Simulation summary

OsGa2 (space group Fddd), (001) surface, 8.7 Å film by LAK => calculated E_gap 0.00 eV
W2Al, (11-20)-oriented film, ~13 Å slab cut parallel to the {110} planes of the cubic parent structure by WC => calculated E_gap 0.00 eV
Ca2Pt2GaSn3 (space group Cm) by DFT-PBEsol => calculated E_gap 0.00 eV
OsIn3 (space group P4_2/mnm) by DFT-HSE06 => calculated E_gap 0.84 eV
Cs2AlH5 (space group P4/mmm) by M05-2X => calculated E_gap 5.07 eV
YNi2SiP (space group I4mm), (100) surface, 7.7 Å film by HSEsol => calculated E_gap 0.00 eV
Rh2InSn (space group I4/mmm), (100) surface, 4.4 Å film by SCAN+rVV10 => calculated E_gap 0.00 eV
WAlO4 (space group P-3m1) by r2SCANh => calculated E_gap 4.19 eV
CdCl2 (space group R-3m) by GLLB-SC => calculated E_gap 5.93 eV; vs measured: band gap 6.4 eV (single crystal, near-normal-incidence reflectance)
HfAu2Al (space group P6_3/mmc) by HISS => calculated E_gap 0.00 eV
WC-type ZrSe (11-20) surface, d_slab = 21.2 Å by DFT-HSE06 (remark: doubtful: the gap is so narrow that the bands may be crossed or inverted) => calculated E_gap 0.13 eV
TaWIr3Co3 (space group Amm2) by HSE12 => calculated E_gap 0.00 eV